Simulation summary

O4PtRh (Pmmm), under biaxial strain of +2.4% in the (001) plane by SevenNet-0 (machine-learned potential) → volume 12 Å³ per atom
InPPt2 (Pmn2_1), -2% uniaxial deformation along [001] by DFT-LDA → theoretical band gap 0.0 eV
2H-aluminum phosphide by GGA-PBEsol → shear modulus (Hill average) 44.32 GPa, Young's modulus (Hill average) 113.6 GPa, elastic constant C11 152.3 GPa, elastic constant C12 61.01 GPa, elastic constant C13 45.72 GPa
CaMnSn (P4/nmm) by DFT-LDA (remark: not the ground state) → volume 23 Å³ per atom; vs expt.: volume = 25.13 Å³/atom (diffraction)
Sc4InN5 (Immm), +1.6% biaxial strain in the (010) plane, other dimensions held by PET-MAD-S 1.6 (machine-learned potential) → energy relative to the unstrained cell 8.218 meV/atom, mean in-plane stress, positive in tension 6.782 GPa
SSeZn2 (R-3m) by GGA-PBEsol → density 5.882 g/cm³, mean distance to the nearest neighbour 2.553 Å, lattice constant a 3.629 Å, lattice constant c 17.95 Å, mean distance from the Zn site to its 6 nearest neighbours 2.575 Å
GeS (germanium monosulfide), two-dimensional crystal, uniaxial ΔL/L_0 = +2.4% along the in-plane direction orthogonal to a shortest lattice vector by GGA-PBE → ionization energy 4.6 eV
LiNbS3 (R3c) by GGA-PBE → lowest optical phonon at the zone centre (negative if imaginary) 75.73 cm⁻¹
SiC (Imm2), on the lattice of GeC by DFT-LDA (remark: doubtful) → density of states within about 0.2 eV of the Fermi level 0.196 states/eV per atom
LaLuMgO4 (I4mm), external pressure of 3 GPa by GGA-PBEsol → theoretical band gap 2.8 eV
Al2GaIn3N6 (Cm), uniaxially strained by -3% along [100], zero transverse strain by GGA-PBEsol → energy relative to the unstrained cell 10.20 meV/atom, uniaxial stress, positive in tension -8.059 GPa
Bi2GaTl (P4/mmm), -1.6% uniaxial deformation along [100] by PET-OMat-S (machine-learned potential) → energy relative to the unstrained cell 0.815 meV/atom, uniaxial stress, positive in tension -0.533 GPa
HfO8Ti3 (C2/m), -0.8% uniaxial deformation along [001] by HSE06+D3(BJ)-ATM → theoretical smallest direct gap 3.428 eV
ZnSiN2 (zinc silicon nitride) (P-6m2) by PBE+D3(BJ) → volume 12 Å³ per atom
H7ReSr3 (P6_3/mmc), -1.5% uniaxial deformation along [0001] by GGA-PBEsol → energy relative to the unstrained cell 1.224 meV/atom, uniaxial stress, positive in tension -1.458 GPa
AlGa2P3 (P3m1), with the lattice vectors of AlGa2As3 by r2SCAN meta-GGA → bulk modulus 52 GPa
AlCu2Ti (P4mm) by EAM (force field) (remark: doubtful: it relaxed to a cell whose proportions differ from the given one's by over 8%; without LO-TO splitting) → highest zone-center phonon 278 cm⁻¹
CoF6InLi (P321) by PBE+U → largest spin moment on one atom 2.810 μB
CdMgO6Zn4 (P3m1), +0.5% uniaxial deformation along [1-100] by DFT-LDA → theoretical band gap 0.3 eV
AgBiO2 (P4mm) by SevenNet-l3i5+D3(BJ) (machine-learned potential) → volume 15 Å³ per atom
YSc2In3N6 (C2) by PET-OMat-S (machine-learned potential) → shear modulus (Hill average) 94.77 GPa, Young's modulus (Hill average) 238.3 GPa, Poisson's ratio (Hill average) 0.257, longitudinal speed of sound in a polycrystal 6.656 km/s, transverse speed of sound in a polycrystal 3.805 km/s, elastic Debye temperature 537.6 K
CsI5PbSn (Fmmm), +0.5% uniaxial deformation along [010] by PBE0@PBE → theoretical band gap 3.1 eV
Bi8Se9 (R-3m) by GFN1-xTB (tight binding) → elastic constant C44 20.26 GPa, Poisson's ratio (Hill average) 0.344
NbO6SnSr2 (P4/mmm) by MACE-MPA-0 (machine-learned potential) → bulk modulus 130 GPa
Al4AsP3 (R3m) by r2SCAN+D3(BJ) → electron effective mass 0.32 electron masses
PbTiO3 (Amm2) by MS2 (remark: doubtful: it includes the strain energy of another functional's geometry) → formation energy -2.3 eV per atom; vs expt.: PbTiO3 (tetragonal, P4mm): formation enthalpy = -1145.2 kJ/mol (298 K)
PtSe4Zr (P2/m), external pressure of 2 GPa by r2SCAN+D3(BJ) → lattice constant a 5.869 Å, lattice constant b 3.739 Å, lattice constant c 6.078 Å, density 7.506 g/cm³, mean distance to the nearest neighbour 2.565 Å, shortest distance from Se to its first shell of neighbours 2.533 Å
V2O5, sheet by r2SCAN meta-GGA → ionization energy 9.2 eV
zinc-blende SnC (F-43m) by r2SCAN meta-GGA → volume 16 Å³ per atom
Co2NiSi6 (P-3m1) by GGA-PBEsol → volume 13 Å³ per atom
TaAs (tantalum arsenide) (I4_1md) by GGA-PBE → formation energy -0.5 eV per atom
K2AgF4 (I4/mmm), +1.5% biaxial strain in the (110) plane by MS2 → theoretical band gap 0.0 eV